Computed values

crystal, symmetry, case, experiment, functional, result
hexagonal La2In, No. 194, -, -, DFT-r2SCAN, G 16 GPa; elastic modulus (E) 43 GPa
monoclinic Rh2Pt4GeSi, No. 8, spin-paired calculation, -, DFT-r2SCAN, G 62 GPa; elastic modulus (E) 170 GPa
cubic Co3Ga, No. 225, transition: Curie, -, PBE linear response, paramagnetic Curie temperature θ_p from linear-response theory 1195 K; spin-wave bandwidth (linear response) 856 meV
triclinic CmBO3, No. 2, -, -, DFT-r2SCAN, "largest atomic magnetic moment 6.43 Bohr magnetons; net magnetization 0.00 T; lowest energy among non-FM spin configurations, referenced to FM -8 meV per magnetic atom"
tetragonal La3Ga4Cl, No. 140, -, -, DFT-PBE, volumetric mass density 6.28 g/cm³; decomposition energy (negative if stable) -40 meV per atom; atomisation energy per atom 4.09 eV atom⁻¹; DOS at E_F 0.37 per eV per atom
tetragonal U2SbN2, No. 139, -, -, DFT-HSE06, theoretical band-gap energy 0.00 eV
Ag2TeS3, Cc, -, -, r2SCANh, theoretical minimum vertical gap between the valence and conduction bands 2.27 eV; theoretical SOC-corrected band gap 2.23 eV; volumetric mass density 5.12 g/cm³; decomposition energy (negative if stable) -31 meV per atom
cubic ZrTeI, No. 216, -, -, r2SCAN+rVV10, formation energy from the elements -1.07 eV atom⁻¹
tetragonal WNi, No. 141, -, -, DFT-r2SCAN, G 68 GPa; elastic modulus (E) 188 GPa
orthorhombic EuHfO3, No. 74, -, -, DFT-r2SCAN, theoretical minimum vertical gap between the valence and conduction bands 0.33 eV
MgMnO3, R-3, -, -, "a Pourbaix diagram (r2SCAN+U, with tabulated energies of ions and oxides)", worst-case fractional loss of atoms except O and H by dissolution or volatilisation at pH 14 for potentials from 0.6 to 1.5 V 50 %; volume of O-bearing solid corrosion products normalised to the parent volume where the parent is least stable in the 0.6 to 1.5 V window at pH 14 0.8; largest thermodynamic driving force for aqueous decomposition at pH 14 over the 0.6 to 1.5 V potential window 0.11 eV atom⁻¹
tetragonal CsFe2As2, No. 139, -, -, DFT (LDA), volumetric mass density 6.51 g/cm³; DOS at E_F 0.85 per eV per atom
trigonal potassium aluminum tungstate, No. 164, -, -, DFT-PBE, volumetric mass density 4.63 g/cm³; atomisation energy per atom 6.23 eV atom⁻¹
CuSiNS, Pca21, -, -, DFT-PBE, theoretical minimum vertical gap between the valence and conduction bands 1.80 eV
monoclinic K10O(O2)4, No. 12, -, -, DFT-PBE, formation energy from the elements -1.04 eV atom⁻¹
trigonal NiAg7OF, No. 164, -, -, DFT-r2SCAN, magnetization M 0.00 μB/atom
monoclinic strontium yttrium tantalate, No. 14, -, -, DFT-PBEsol, formation energy from the elements -3.26 eV atom⁻¹
InAlSnCl6, P1, -, -, DFT-r2SCAN, formation energy from the elements -1.40 eV atom⁻¹
monoclinic Lu4B2O9, No. 14, -, -, DFT-HSE06, theoretical band-gap energy 6.35 eV
Ca3TeO6, P21/c, -, -, DFT-PBE, formation energy from the elements -2.37 eV atom⁻¹
rhombohedral TlCrS2, No. 166, -, "TlCrS2 (phase not stated): saturation moment per atom = 0.497 μB (powder, 3 K)", DFT-HSE06, "largest atomic magnetic moment 2.90 Bohr magnetons; net magnetization 0.42 T; lowest energy among non-FM spin configurations, referenced to FM 0.0 meV per magnetic atom"
double perovskite strontium copper tungstate, -, -, -, DFT-HSE06, theoretical band-gap energy 3.28 eV
hexagonal Li4NbSe2Cl3, No. 187, -, -, HSE06+D3, formation energy from the elements -1.77 eV atom⁻¹
rhombohedral CaPt2Si, No. 166, -, -, DFT-r2SCAN, magnetization M 0.00 μB/atom